DFT results

AlHf<sub>2</sub>NbO<sub>8</sub> in I-4m2, -1.6% biaxial strain parallel to (001) by AM05 -> energy relative to the unstrained cell 7.819 meV/atom, mean in-plane stress, positive in tension -6.144 GPa
C<sub>6</sub>N<sub>6</sub>O<sub>3</sub> in P2<sub>1</sub> by r2SCAN+D4 -> calculated band gap 2.92 eV
Sc<sub>2</sub>GeO<sub>4</sub> in Fd-3m by HSE06 -> mean electron effective mass 0.95 m_e
Ca<sub>2</sub>MgAuN in P4/mmm by PBEsol -> elastic constant C33 130.6 GPa, elastic constant C44 34.58 GPa, Poisson's ratio (Hill average) 0.267, longitudinal speed of sound in a polycrystal 4.634 km/s, transverse speed of sound in a polycrystal 2.612 km/s, elastic Debye temperature 321.7 K
Li<sub>2</sub>InBS<sub>4</sub> in I-4 by optPBE-vdW (remark: doubtful) -> hole mass (harmonic mean over directions) 1.250 m_e
LiAgC<sub>2</sub> in P-6m2 by HSE12 -> mean electron effective mass 0.35 m_e
Ti2GeSiO8 in I-4 by r2SCAN -> volume 9.2 Å³/atom
MnRhBi<sub>3</sub> in Cmmm by r2SCAN -> lattice constant a 8.938 Å, lattice constant b 14.01 Å, lattice constant c 4.128 Å, density 10.08 g/cm³, mean distance to the nearest neighbour 2.768 Å; vs experiment: a = 8.849, b = 13.674, c = 4.13 Å (orthorhombic layered, 293 K, powder X-ray diffraction, on the paper's own axes)